1. W3MoSe7Te in No. 156, +3% uniaxial deformation along [1-100], cell otherwise fixed: GFN1-xTB (tight binding) E_strain 8.454 meV atom⁻¹, uniaxial stress (tension positive) 4.523 GPa
2. Hf3ZrSe8, 2D sheet: PBE0@PBE ionization potential (IP) 6.40 eV
3. Mo2S3Se in No. 156, +1% uniaxial deformation along [1-100], cell otherwise fixed: HSE06@PBE calculated VBM–CBM gap 1.16 eV; vs measured: Mo2S3Se (alloy, P63/mmc): optical gap 1.79 eV (1 layer, photoluminescence)
4. TiVTe4, 2D sheet: PBEsol ⟨d_NN⟩ 2.701 Å, thickness d from the bottommost to the topmost atom 3.533 Å, a-axis lattice constant 3.601 Å, b-axis length 6.189 Å, ⟨d_NN⟩ (Te site, 3-fold coordination) 2.711 Å
5. CuGaSiO4 in No. 12: r2SCAN E_f -1.88 eV per atom
6. GeSb2Se4 in No. 166, strained +2.25% in shear between [11-20] and [0001]: PBEsol ⟨d_NN⟩ 2.740 Å, min. Sb–1NN distance 2.791 Å, longest Sb–X distance (X = first-shell neighbor) 2.820 Å
7. NaNbS2 in P63/mmc, -3% biaxial strain in the (11-20) plane: CHGNet 0.3.0 (machine-learned potential) E_strain 9.638 meV atom⁻¹, average in-plane stress (σ_xx + σ_yy)/2 (tensile > 0) -2.868 GPa
8. MgZnPI in P3m1, -0.8% biaxial strain in the (0001) plane: PBEsol ε_⊥ (normal to the (0001) plane) 0.443 %
9. CaZnAsF in No. 187, P = 6 GPa: PBE atomic volume 22.9 Å³ per atom
10. WMoN2 in No. 25, uniaxial strain ∥ [100]: +0.75%: PBE atomic volume 10.3 Å³ per atom
11. NaLiGe2Ta2O10 in No. 5, P = 4 GPa: PBEsol atomic volume 11.9 Å³ per atom
12. WSeTe in No. 187, +3% equibiaxial strain in (0001), other strain components zero: PBE+D3(BJ) ⟨d_NN⟩ 2.653 Å, min. W–1NN distance 2.582 Å, longest W–X distance (X = first-shell neighbor) 2.724 Å
13. TaWSe4 in No. 65: MACE-MPA-0 (machine-learned potential) atomic volume 22.6 Å³ per atom
14. BaSr2V2O6 in No. 12: PBE+U a-axis lattice constant 21.27 Å, b-axis length 3.911 Å, c 4.111 Å, angle between the a and c axes of the conventional cell 101.1 °
15. Zr6CoAl2 in No. 189: EAM (force field) (remark: doubtful: it relaxed to a cell whose proportions differ from the given one's by over 8%) atomic volume 20.5 Å³ per atom
16. RbCoS2O8 in No. 12: r2SCAN maximum atom-resolved spin moment 3.100 Bohr magnetons
17. Al6PAs2Sb3 in No. 6: RPBE electron effective mass 0.20 m₀
18. SiGe in No. 156, +1.6% equibiaxial strain in (0001), other strain components zero: PET-OMAD-S (machine-learned potential) (remark: without LO-TO splitting) top zone-centre optical mode 456 cm⁻¹; vs measured: Si0.5Ge0.5 (diamond-type random alloy, Fd-3m): highest zone-centre phonon 490 cm⁻¹ (film, 300 K, Raman scattering)
19. K3Mo2O7Cl in P63/mmc: PBEsol lowest optical phonon frequency at Γ (imaginary shown as negative) 16.57 cm⁻¹, direction-averaged optical dielectric constant 2.973, direction-averaged n(0) 1.724, double refraction (n_e − n_o) 0.054
20. ZrTa3Nb4N8 in No. 156, P = 3 GPa: r2SCAN volumetric strain -0.886 %
21. ZnCd3S4 in No. 6, ordering with P1 symmetry, 42% of pairs unlike: Stillinger-Weber (force field) atomic volume 23.5 Å³ per atom
22. GaAlAsBi in No. 25: PBE atomic volume 28.2 Å³ per atom
23. GaAlN2 in Pmn21: HSE03 calculated smallest direct gap 3.640 eV
24. WS2 in No. 166: LDA (remark: doubtful: it includes the strain energy of another functional's geometry) E_f -0.73 eV per atom; vs measured: WS2 (C7, P63/mmc): formation enthalpy -259.4 kJ/mol (298.15 K)
25. ScPb2BiO6 in No. 225, lattice parameters set to ScPb2TaO6 values: LDA electron effective mass 0.35 m₀
26. LaMn2Si2 in I4/mmm, -1.5% biaxial strain in the (001) plane: PET-OMat-S (machine-learned potential) atomic volume 16.8 Å³ per atom; vs measured: unstrained LaMn2Si2 (I4/mmm): volume 18.03 Å³/atom (diffraction)
27. YLuF6 in No. 10: PBEsol Voigt–Reuss–Hill shear modulus 44.56 GPa, Young's modulus (Voigt–Reuss–Hill average) 114.5 GPa, Hill-averaged Poisson ratio 0.284, longitudinal wave speed c_L in a polycrystal 5.146 km/s, speed of sound (shear waves, polycrystal) 2.824 km/s, Debye temperature derived from elastic moduli 388.5 K
28. Hf2ZrS3Se3 in No. 156, (0001) in-plane biaxial strain of +1.5%: r2SCANh calculated smallest direct gap 1.962 eV
29. TaV7N8 in Fmm2: PET-OMat-S (machine-learned potential) lowest optical phonon frequency at Γ (imaginary shown as negative) 222.4 cm⁻¹
30. MgHgZnTe3 in Imm2, +2% uniaxial strain along [010], other dimensions held: LDA direction-averaged hole mass m_h (harmonic mean) 0.141 m₀
31. AlB3N2P2 in P3m1, -2.4% biaxial strain in the (0001) plane: GFN1-xTB (tight binding) electronic DOS in a window of about ±0.2 eV centered on the Fermi energy 0.171 states/eV per atom, E_strain 24.96 meV atom⁻¹, average in-plane stress (σ_xx + σ_yy)/2 (tensile > 0) -16.24 GPa
32. Al6P5As in No. 8: PBEsol (remark: doubtful) electron effective mass 0.31 m₀